{"compound": "Ti₂CoNi₃Si₆", "space_group": "Amm2, orthorhombic", "system": "uniaxial strain ∥ [001]: +2%", "method": "DFT (PBEsol)", "density of states N(E) averaged over approximately EF ± 0.4 eV [states/eV per atom]": 0.329, "strain energy per atom [meV per atom]": 1.800, "uniaxial tensile stress (negative in compression) [GPa]": 2.495}
{"compound": "PdSeS", "space_group": "P2₁/c, monoclinic", "system": "uniaxial strain ∥ [001]: +0.5%", "method": "rVV10", "softest optical mode frequency at q = 0 (negative if unstable) [cm⁻¹]": 28.77}
{"compound": "SnSi4C5", "space_group": "R3m", "system": "+3% biaxial strain in the (0001) plane, other dimensions held", "method": "LAK", "reciprocal of the direction-averaged inverse hole effective mass [m_e]": 0.636, "strain energy per atom [meV per atom]": 30.98, "mean in-plane stress (negative in compression) [GPa]": 13.61}
{"compound": "thallium iodide (TlI)", "space_group": "Fm3̄m, cubic", "method": "AM05", "theoretical energy band gap [eV]": 2.08, "measured": "TlI (Cmcm): band gap = 2.8 eV"}
{"compound": "ZnSiSb₂", "space_group": "P3m1, trigonal", "system": "uniaxial strain ∥ [0001]: +1.2%", "method": "DFT (PBE)", "average transverse strain [%]": -0.222}
{"compound": "Mg₃ZnO₄", "space_group": "P3m1, trigonal", "method": "GW (G0W0 from PBE)", "theoretical energy band gap [eV]": 3.86}
{"compound": "HfCoNiSi2", "space_group": "I-4m2", "method": "DFT-LDA", "total density of states (TDOS) at EF [states/eV per atom]": 0.804, "largest on-site spin moment [μB]": 0.001}
{"compound": "Sc₂InAlN₄", "space_group": "P2/m, monoclinic", "system": "(010) in-plane biaxial strain of -3%", "method": "DFT (PBE)", "remark": "doubtful", "effective mass of electrons [m_e]": 0.51}
{"compound": "In₅Al₂P₅Sb₂", "space_group": "R3m, rhombohedral", "method": "PET-OMat-S (machine-learned potential)", "bulk elastic modulus [GPa]": 54}
{"compound": "Sc₂B₃N₅", "space_group": "Fmm2, orthorhombic", "method": "rev-vdW-DF2", "volume [Å3/atom]": 10.4}
{"compound": "wurtzite indium phosphide", "method": "PET-MAD-S 1.6 (machine-learned potential)", "volume [Å3/atom]": 25.7, "measured": "InP (F-43m): volume = 25.27 Å³/atom (diffraction)"}
{"compound": "Al₂PSb", "space_group": "P4̄m2, tetragonal", "system": "shear strain of +1.2% between the [110] and [001] directions", "method": "DFT (PBEsol)", "softest optical mode frequency at q = 0 (negative if unstable) [cm⁻¹]": 90.44}
{"compound": "HfPtS4", "space_group": "P2/m", "system": "-1.5% uniaxial strain along [100]", "method": "PET-MAD-S 1.6+D3(BJ) (machine-learned potential)", "volume [Å3/atom]": 20.3}
{"compound": "delta-MoN", "space_group": "P63mc", "system": "-1% biaxial strain in the (0001) plane", "method": "DFT-LDA", "remark": "doubtful: the average over energy may be far from the value at the Fermi level itself, and can even change the other way", "density of states N(E) averaged over approximately EF ± 0.4 eV [states/eV per atom]": 0.412}
{"compound": "CoCu5", "space_group": "P-3m1", "method": "EAM (force field)", "modulus of rigidity (Hill average) [GPa]": 51.90, "Hill-averaged Young's modulus [GPa]": 138.1, "stiffness matrix element C11 [GPa]": 230.8, "stiffness matrix element C12 [GPa]": 101.7, "stiffness matrix element C13 [GPa]": 79.77, "stiffness matrix element C33 [GPa]": 237.9}
{"compound": "chromium(III) telluride (Cr₂Te₃)", "space_group": "R3̄, rhombohedral", "system": "(112̄0) in-plane biaxial strain of -1%", "method": "DFT (PBEsol)", "a-axis length [Å]": 6.730, "cell parameter along the c axis [Å]": 17.74, "volumetric mass density [g cm⁻³]": 6.912, "mean nearest-neighbor separation [Å]": 2.673, "shortest center-to-vertex distance in the Cr coordination polyhedron [Å]": 2.667, "longest Cr bond length in the first coordination shell [Å]": 3.026, "measured": "unstrained Cr2Te3 (P-31c): density = 7 g/cm³"}
{"compound": "Au5Pd3Sn8", "space_group": "P-3m1", "method": "WC", "density of states N(E) averaged over approximately EF ± 0.4 eV [states/eV per atom]": 0.376}
{"compound": "HfPtSi₂", "space_group": "Pmmm, orthorhombic", "method": "DFT (PBEsol)", "softest optical mode frequency at q = 0 (negative if unstable) [cm⁻¹]": 18.49}
{"compound": "Hf₂Ni₂Al", "space_group": "P4/mbm, tetragonal", "system": "(001) in-plane biaxial strain of +1.6%", "method": "DFT (PBE)", "density of states N(E) averaged over approximately EF ± 0.2 eV [states/eV per atom]": 0.606, "strain energy per atom [meV per atom]": 4.124, "mean in-plane stress (negative in compression) [GPa]": 2.942}
{"compound": "ferroelectric orthorhombic hafnium oxide", "system": "(001) in-plane biaxial strain of +0.75%", "method": "CHGNet 0.3.0 (machine-learned potential)", "volume [Å3/atom]": 11.4, "measured": "unstrained HfO2 (P21/c): volume = 11.53 Å³/atom (diffraction)"}
{"compound": "gallium arsenide (GaAs)", "method": "DFT (PBEsol)", "volume [Å3/atom]": 22.7, "measured": "volume = 22.59 Å³/atom (diffraction)"}
{"compound": "HfTiV₂O₈", "space_group": "Cmm2, orthorhombic", "system": "uniaxially strained by +2.4% along [100], zero transverse strain", "method": "DFT (PBE)", "density of states N(E) averaged over approximately EF ± 0.4 eV [states/eV per atom]": 0.369, "largest on-site spin moment [μB]": 1.164, "uniaxial tensile stress (negative in compression) [GPa]": 9.338}
{"compound": "AlBN₂", "space_group": "P6̄m2, hexagonal", "system": "pressure: 2 GPa", "method": "DFT-LDA", "reciprocal of the direction-averaged inverse hole effective mass [m_e]": 1.720}
{"compound": "TiMoS₄", "space_group": "P2/m, monoclinic", "system": "cell parameters taken from WMoS₄", "method": "PBE+D3(BJ)", "mean nearest-neighbor separation [Å]": 2.387, "avg. NN distance at the Ti site (6 neighbors) [Å]": 2.384}